First-principles data

Formula  Symmetry  Case  Theory  Remark  Theoretical band gap [eV]  experiment
ZrMoN2  P-6m2  (11-20) surface, 4.4 Å film  DFT (PBEsol)  -  0.00  -
Ga2TeSe  P63mc  sheet, 3 layers  HSE06@PBE  -  1.23  GaTe0.5Se0.5 (alloy, monoclinic, C2/m): band gap 1.8 eV (nanostructure, photoluminescence)
MoSi3C4  P-43m  -  DFT (PBEsol)  not the ground state  0.00  -
Rb5H4Cl  I4/mmm  (001) surface, 6.2 Å film  r2SCAN meta-GGA  -  3.37  -
Sn2SSe  P21/m, no. 11  sheet, 2 layers thick  r2SCAN+rVV10  -  0.93  -
AgBiCl4  -  sheet  revPBE  -  1.77  -
MgSiN2  R3m  (11-20) surface, 9.3 Å film  PBE+D3(BJ)  -  1.59  bulk MgSiN2 (Pna21): band gap 5.6 eV (X-ray emission and absorption)
wurtzite CdTe  P63mc  (11-20) surface, 11.5 Å film  PBE+D3(BJ)  -  1.54  CdTe (P63mc): band gap 1.47 eV (film, UV-Vis absorption)
ScFeCl6  R3, no. 146  -  DFT (PBEsol)  -  0.68  -
Ti2Ni2GePt  Pmn21, no. 31  -  DFT (PBEsol)  -  0.00  -
monoclinic CoGe (100) surface  -  t_film = 5.8 Å  DFT (PBEsol)  -  0.00  bulk CoGe (P213): band gap 0 eV (metallic, no gap)
Ga5Al3N3Sb4As  P3m1  -  DFT (PBE)  -  0.00  -
La2GeBr2  R-3m, no. 166  sheet, layer count 1  rev-vdW-DF2  -  0.44  -
MnReNi4In2  P4/mmm, no. 123  -  DFT (PBEsol)  -  0.00  -
Fe2SeTe (100) surface  Pmmn, no. 59  t_film = 7.8 Å  DFT-LDA  -  0.00  -
Pd2TeSe3  -  sheet  GLLB-SC  -  1.83  -
Al4P3As  R3m, no. 160  -  HSE06@PBE  -  2.03  -
CuIn2PS2 (100) surface  I-4m2, no. 119  t_film = 8.0 Å  DFT (PBEsol)  -  0.32  -
MgTe  -  (11-20) film, ≈9 Å thick, Te → Se substitution at the outermost Te sites  PW91  -  2.71  -
Ag3SnP7  P21/m, no. 11  -  DFT (PBEsol)  -  0.39  -
WMoGe2Si2  Amm2, no. 38  -  DFT (PBEsol)  -  0.00  -
rocksalt SnSe  -  -  WC  -  0.00  SnSe (orthorhombic layered (GeS type), Pnma): band gap 0.8 eV (single crystal, 300 K, optical reflectance)
TiGeO4 (001) surface  P21/c, no. 14  t_film = 4.9 Å  HSE06 hybrid DFT  -  4.21  -
Ge3Si (11-20) surface  R3m, no. 160  H-terminated 7.9 Å slab  HSE06@PBE  -  1.79  -